DFT results

We ran DFT (r2SCAN) on AuSiBi (P2₁3) and found that its calculated E_g is 0.00 eV. As measured, ZrSe2 (P-3m1) has a band gap of 1.1 eV (1T). We ran G0W0 with spin-orbit coupling on 1T-ZrSe2 (P-3m1) and found that its calculated E_g is 1.24 eV. Experiment gives SrNbO2N (perovskite, I4/mcm) a band gap of 1.8 eV (powder, UV-vis diffuse reflectance spectroscopy). We ran r2SCAN+rVV10 on SrNbO2N (I4cm) and found that its calculated E_g is 1.68 eV. When LiZnI₅ (C2) is calculated with hybrid DFT (HSE06), the calculated E_g is 1.91 eV. When Na₃TaSe₄ (I4̄3m) is calculated with hybrid DFT (HSE06), the calculated E_g is 2.44 eV. We ran hybrid DFT (HSE06) on RbTaCl₆ (F4̄3m) and found that its calculated E_g is 3.85 eV. We ran BEEF-vdW on Ni₂Zn₂Al (I4/mmm) and found that its calculated E_g is 0.00 eV. We ran optB86b-vdW on ordered GeBr₀.₅Cl₁.₅ (Pc) and found that its calculated E_g is 2.80 eV. We ran DFT (r2SCAN) on SnBrF (Ama2) and found that its calculated E_g is 3.07 eV. When Mg₂ZnBN₃ (Pmmm) is calculated with hybrid DFT (HSE06), the calculated E_g is 2.27 eV. When Sr₂AcN₂Cl (P3̄m1) is calculated with DFT (r2SCAN), the calculated E_g is 1.23 eV. When CdSb2S3Br2 (P21/m) is calculated with hybrid DFT (HSE06), the calculated E_g is 1.73 eV. When SrPb(CO3)2 (Cm) is calculated with hybrid DFT (HSE06), the calculated E_g is 5.40 eV. We ran DFT (r2SCAN) on LaPtPb (P-62m) and found that its calculated E_g is 0.00 eV. Experimentally, Te3Cl2 (P21/c) has a band gap of 1.35 eV (single crystal, electrical conductivity vs temperature). When Te3Cl2 (P2/c) is calculated with hybrid DFT (HSE06), the calculated E_g is 1.62 eV. We ran hybrid DFT (HSE06) on Ge₃As₂Te₆ (R3̄m) and found that its calculated E_g is 0.39 eV. As measured, CaMoO4 (I41/a) has a band gap of 4.76 eV (single crystal, optical absorption edge). When powellite (calcium molybdate) is calculated with r2SCAN+rVV10, the calculated E_g is 3.78 eV. We ran hybrid DFT (HSE06) on ZrGeTe₃Se (Pmn2₁) and found that its calculated E_g is 1.23 eV. When rubidium hexafluoroarsenate (R3̄) (start: r²SCAN) is calculated with GW (G0W0 from r2SCAN), the calculated E_g is 11.33 eV. Experimentally, K2Ti4O9 (C2/m) has a band gap of 3.54 eV (optical absorption edge). We ran hybrid DFT (HSE06) on potassium tetratitanate (C2/m) and found that its calculated E_g is 4.81 eV. We ran DFT (PBE) on lanthanum sulfide bromide (Pmn2₁) and found that its calculated E_g is 2.70 eV. We ran hybrid DFT (HSE06) on scheelite-type YAsO4 (I41/a) and found that its calculated E_g is 6.14 eV. Experimentally, In0.5Ga0.5N (alloy, wurtzite, P63mc) has a band gap of 1.75 eV (film, 295 K, optical absorption). When InGaN2 (Pna21) is calculated with DD-RSH-CAM with spin-orbit coupling, the calculated E_g is 1.87 eV. When potassium nitrite (Cm) is calculated with hybrid DFT (HSE06), the calculated E_g is 4.50 eV.